First-principles data

| crystal | symmetry | case | method | remark | result | observed |
|---|---|---|---|---|---|---|
| ordered Sn0.5Ge0.5 | #186 | +1.2% biaxial strain parallel to (11-20) | B3PW91 | - | calculated band-gap energy 0.3 eV | - |
| HgAu | #194 | - | PET-OMat-S (machine-learned potential) | - | mean atomic volume 24 Å3/atom | - |
| PtPdGeSi | #31 | - | GGA-PBE | - | ρ 10.47 g/cm3; mean nearest-neighbour (NN) spacing 2.493 Å; a 3.610 Å; lattice constant b 5.744 Å; lattice constant c 6.155 Å; Pt-site bond length averaged over the 10 nearest neighbours 2.726 Å | - |
| TiSiO4 | #65 | +1.5% (010) biaxial strain, out-of-plane dimension fixed | GGA-PBE | without LO-TO splitting | highest-frequency Γ mode without LO–TO splitting 803 cm-1 | - |
| InGaAlSb3 | P1 | Imm2 order | PET-OMAD-S (machine-learned potential) | - | mean atomic volume 31 Å3/atom | - |
| zinc-blende BP | F-43m | - | WC | - | conduction-band effective mass 0.31 m_0 | electron mass 0.67 m_e (zincblende, 300 K) |
| Cu6Au | #166 | uniaxially strained by -1.5% along [0001] | LDA (VWN) | - | calculated band-gap energy 0.0 eV | - |
| Bi2MnSe2Te2 | - | two-dimensional (2D) nanosheet | WC | - | electron affinity (EA) 4.6 eV | - |
| HgZnTe2 | R3m | +2.4% biaxial strain in the (11-20) plane | MACE-MPA-0 (machine-learned potential) | without LO-TO splitting | highest-frequency Γ mode without LO–TO splitting 144 cm-1 | - |
| Ti3LiSe6 | #164 | - | GGA-PBE | - | mean density of states in a window of roughly ±0.2 eV centred on EF 0.419 states/eV per atom | - |
| Bi2Pb2Se5 | #164 | +2% biaxial strain parallel to (0001) | LDA (VWN) | - | calculated lowest direct band-gap energy E_dir 0.209 eV | - |
| Sn2PbBaO6 | #123 | uniaxially strained by +1.6% along [110], zero transverse strain | HSE06@PBE | - | calculated band-gap energy 2.6 eV | - |
| Bi4Ga4CdNi | #21 | external pressure of 1.5 GPa | GGA-PBEsol | - | longest Ni–neighbour distance in the first coordination sphere 2.753 Å; change in cell volume -2.648 % | - |
| ordered Si0.5Ge0.5 | #51 | - | GGA-PBEsol | without LO-TO splitting | highest-frequency Γ mode without LO–TO splitting 481 cm-1 | Si0.5Ge0.5 (diamond-type random alloy, Fd-3m): highest zone-centre phonon 490 cm⁻¹ (film, 300 K, Raman scattering) |
| tetradymite-type Sb2SeTe2 | - | - | SevenNet-l3i5+D3(BJ) (machine-learned potential) | - | wavenumber of the lowest-lying optical phonon at the Brillouin zone centre (negative if imaginary) 42.74 cm-1 | - |
| HfSn3O8 | Amm2 | - | GGA-PBEsol | - | formation energy per atom -2.1 eV atom⁻¹ | - |